- Cd3SeTe2 (Imm2, orthorhombic), ε_biax = +0.75% in the (001) plane: GLLB-SC theoretical band gap 1.28 eV
- Ta2O5 (Pmmn, orthorhombic): PET-OMat-S (machine-learned potential) volume 14.1 Å³/atom; vs expt.: Ta2O5 (Pmmm): volume = 12.73 Å³/atom (diffraction)
- zinc-blende GaN, +3% strain along the [111] axis, no transverse cell relaxation: DFT-PBE mean distance to the nearest neighbour 1.982 Å, shortest distance from Ga to its first shell of neighbours 1.982 Å, longest distance from Ga to its first shell of neighbours 2.012 Å
- SnGe2O6 (C2, monoclinic): TPSS mean electron mass 0.42 m_e
- SnMgO2 (P4mm, tetragonal), P = 2 GPa: r²SCAN+rVV10 theoretical band gap 1.51 eV
- GeHf5N8 (I-4, tetragonal), ε_biax = -2% in the (001) plane: PET-OMat-S (machine-learned potential) energy relative to the unstrained cell 22.94 meV/atom, mean in-plane stress, positive in tension -1.756 GPa
- TiZrBa2O6 (P4/mmm, tetragonal), ε_biax = -0.5% in the (100) plane: DFT-PBEsol lattice constant c 8.100 Å, density 6.212 g/cm³, mean distance to the nearest neighbour 2.168 Å, shortest distance from O to its first shell of neighbours 1.931 Å, longest distance from O to its first shell of neighbours 2.119 Å, strain normal to the (100) plane 0.298 %
- Al3Cu4Ru3 (Pm, monoclinic), P = 5 GPa: DFT-PBEsol volume 12.4 Å³/atom